First-principles data

C26H16 [P-1], at 0.5 GPa / DFT (LDA) / atomic volume: 8.0 Å³/atom; vs observed: C26H16 (P-1) at ambient pressure: volume = 9.36 Å³/atom (123 K, diffraction)
ScIn2N3 [P3m1] / PET-OMat-S (machine-learned potential) (remark: without LO-TO splitting) / highest Γ-point phonon frequency: 617 1/cm
Nb3In [Pm-3n], +1.5% uniaxial strain along [110] / PET-OMat-S (machine-learned potential) / elastic strain energy: -0.340 meV/atom / σ (uniaxial, tension positive): -0.151 GPa
Pb2La5O12 [C2/m] / DFT-PBEsol / atomic volume: 16.1 Å³/atom